{"formula": "indium gallium aluminum nitride (InGaAl2N4)", "sg": "Pm, monoclinic", "case": "neutral Al-on-Ga antisite, 32-atom simulation cell, with respect to the elemental phases", "xc": "MACE-MPA-0 (machine-learned potential)", "formation energy [eV]": -1.83}
{"formula": "palladium nickel iridium silicide (Pd2Ni3Ir3Si8)", "sg": "Cm, monoclinic", "xc": "DFT-PBEsol", "density of states within about 0.4 eV of the Fermi level [states/eV per atom]": 0.262, "energy of mixing from PdNi3Si4 and PdIr3Si4 in the Pm structure [meV/atom]": -7.472}
{"formula": "B1 InN", "case": "neutral vacant N site, In-rich environment, 32 atoms per supercell", "xc": "DFT-PBEsol", "formation energy [eV]": 1.65}
{"formula": "YAl2N3", "sg": "P-3m1", "case": "neutral Al-on-Y antisite, 24-atom cell, from the pure elements", "xc": "SCAN", "remark": "doubtful: it includes the strain energy of another functional's geometry", "formation energy [eV]": 0.96}
{"formula": "Ge2SiN4(010) surface", "sg": "P21/m, monoclinic", "case": "6.1-Å-thick slab", "xc": "DFT-PBE", "calculated smallest direct gap [eV]": 1.363}
{"formula": "zirconium tantalum niobium nitride (ZrTaNb2N4)", "sg": "P-6m2, hexagonal", "case": "neutral Zr-on-Nb antisite, 32 atoms per supercell", "xc": "DFT (r2SCAN)", "density of states within about 0.4 eV of the Fermi level [states/eV per atom]": 0.257}
{"formula": "Bi3SbS2Te4", "sg": "Cm, monoclinic", "case": "neutral vacant Te site (next to 6 Bi), 30 atoms per supercell", "xc": "rev-vdW-DF2", "calculated widest gap near the Fermi level [eV]": 0.249, "calculated gap between filled and empty levels [eV]": 0.249}
{"formula": "ordered MoS1.5Se0.5", "sg": "P21/m, monoclinic", "case": "2D form, 2 layers thick", "experiment": "MoS1.5Se0.5 (alloy, P63/mmc): optical gap 1.79 eV (1 layer, photoluminescence)", "xc": "optB88-vdW", "calculated band gap [eV]": 1.27}
{"formula": "cubic perovskite CaTiO3", "experiment": "CaTiO3 (Pnma): volume 11.17 Å³/atom (diffraction)", "xc": "SevenNet-0 (machine-learned potential)", "volume [Å³ per atom]": 11.8}
{"formula": "NbP", "sg": "I41md", "case": "(110) surface, 7.1 Å film", "xc": "DFT-PBE", "surface energy [J/m²]": 2.18}
{"formula": "Ag-Cu-Sn compound AgCu2Sn", "sg": "P21/m, monoclinic", "xc": "DFT (r2SCAN)", "lattice constant a [Å]": 4.890, "lattice constant b [Å]": 4.410, "lattice constant c [Å]": 5.820}
{"formula": "TaAsO", "sg": "P21/c", "case": "(010) surface, 5.6 Å film", "xc": "DFT-PBEsol", "surface energy [J/m²]": 0.62}
{"formula": "Pt-Pd-Au compound Pt12Pd2Au", "sg": "C2/m, monoclinic", "xc": "DFT-PBE", "energy of mixing from Pt4Pd and Pt4Au in the R-3m structure [meV/atom]": -5.412}
{"formula": "CsCl-type CsI(110) surface", "case": "13.2-Å-thick slab", "experiment": "bulk CsI (Pm-3m): band gap 6.2 eV", "xc": "hybrid DFT (HSE06)", "calculated smallest direct gap [eV]": 4.277}
{"formula": "platinum palladium telluride (PtPdTe4)", "sg": "P-3m1, trigonal", "case": "substitutional Se on the Te site (next to 3 Pt), 1 in every 16 substituted", "xc": "DFT-PBEsol", "lattice constant a [Å]": 4.023, "lattice constant c [Å]": 10.21, "mean distance from the doped site to its 3 nearest neighbours [Å]": 2.589, "change in volume per atom [%]": -1.053}
{"formula": "natisite-type Li2TiSiO5", "case": "neutral Li-on-Ti antisite, 36 atoms per supercell", "xc": "DFT-PBEsol", "largest shift of a host atom [Å]": 0.270}
{"formula": "Sn2Si3C4Ge", "sg": "P3m1, trigonal", "case": "substitutional B on the C site (next to 3 Si and 1 Sn), 1 in every 16 substituted", "xc": "MACE-MPA-0 (machine-learned potential)", "substitution energy [eV]": -0.47}
{"formula": "barium zinc oxide (Ba2ZnO3)", "sg": "C2/c, monoclinic", "case": "(001) surface, 18.7-Å-thick slab", "xc": "HSE06@PBE", "calculated band gap [eV]": 3.95}
{"formula": "barium chromium arsenide (BaCr2As2)", "sg": "I4/mmm, tetragonal", "experiment": "ordered moment 1.88 μB (ThCr2Si2 type tetragonal, for Cr, 2 K, powder neutron diffraction)", "xc": "DFT-PBEsol", "remark": "not the ground state", "density of states within about 0.2 eV of the Fermi level [states/eV per atom]": 0.873, "spin polarisation near the Fermi level [%]": 3.67, "largest spin moment on one atom [μB]": 1.716}
{"formula": "lithium fluoride (LiF)", "experiment": "a = 4.027 Å", "xc": "DFT-PBEsol", "lattice constant a [Å]": 4.006}
{"formula": "platinum nickel silicide (Pt3Ni5Si8)", "sg": "Pm, monoclinic", "case": "neutral Si self-interstitial, 32 atoms per supercell", "xc": "DFT-PBE", "largest shift of a host atom [Å]": 1.724}
{"formula": "zinc tin oxide (ZnSnO3)", "sg": "C2/m, monoclinic", "case": "(001) surface, 18.0-Å-thick slab", "experiment": "bulk ZnSnO3 (R-3): band gap 3.7 eV (powder, optical absorption)", "xc": "HSE06@PBE", "calculated band gap [eV]": 2.71}
{"formula": "Ge4Se3S", "sg": "R3m", "experiment": "GeS0.25Se0.75 (alloy, Pnma): band gap 1.27 eV (nanostructure, diffuse reflectance)", "xc": "HSE06@PBE", "calculated band gap [eV]": 0.40}
{"formula": "calcium aluminum lead silicide (CaAl2PbSi)", "sg": "P3m1, trigonal", "case": "(11-20) surface, 6.5-Å-thick slab", "xc": "DFT-PBE", "electron affinity [eV]": 3.88}
{"formula": "hafnium zirconium nitride (HfZr2N3)", "sg": "P-3m1, trigonal", "case": "substitutional F on the N site (next to 6 Zr), F doping level: 16.7%", "xc": "DFT-PBEsol", "density of states within about 0.4 eV of the Fermi level [states/eV per atom]": 0.392}
{"formula": "ordered Cd0.5Zn0.5Se(11-20) surface", "sg": "R3m, rhombohedral", "case": "6.1-Å-thick slab", "xc": "revPBE", "ionization potential [eV]": 5.49}
{"formula": "SiGe3N4O2", "sg": "P1, triclinic", "xc": "MACE-MPA-0 (machine-learned potential)", "shear modulus (Hill average) [GPa]": 61.92, "Young's modulus (Hill average) [GPa]": 152.7, "highest zone-centre vibration of the computed cell [cm⁻¹]": 915.2, "energy of mixing from Si2N2O and Ge2N2O in the Cmc21 structure [meV/atom]": 0.322, "Poisson's ratio (Hill average)": 0.233, "longitudinal speed of sound in a polycrystal [km/s]": 6.628}
{"formula": "cobalt silicide (CoSi2)", "case": "(110)-oriented slab, thickness ~9 Å, Mo replacing the outermost Si atoms", "xc": "DFT (r2SCAN)", "density of states within about 0.2 eV of the Fermi level [states/eV per atom]": 0.693, "spin polarisation near the Fermi level [%]": -27.50, "largest spin moment on one atom [μB]": 0.470}
{"formula": "Pt-Cu compound PtCu3", "sg": "Pm-3m, cubic", "xc": "DFT-PBE", "volume [Å³ per atom]": 12.9}
{"formula": "sodium calcium lanthanum iodide (NaCaLaI6)", "sg": "P312, trigonal", "case": "(11-20) surface, 11.9-Å-thick slab", "xc": "DFT-PBE", "ionization potential [eV]": 6.39}
{"formula": "zirconium niobium nitride (ZrNbN2)", "sg": "P-3m1, trigonal", "case": "neutral vacant Zr site, 32 atoms per supercell", "xc": "DFT-PBE", "mean outward shift of the defect site's first shell of neighbours [Å]": 0.062, "largest shift of a host atom [Å]": 0.071}
{"formula": "Al7As4Sb3", "sg": "R3m, rhombohedral", "xc": "DFT-PBEsol", "lattice constant a [Å]": 4.163, "lattice constant c [Å]": 71.56}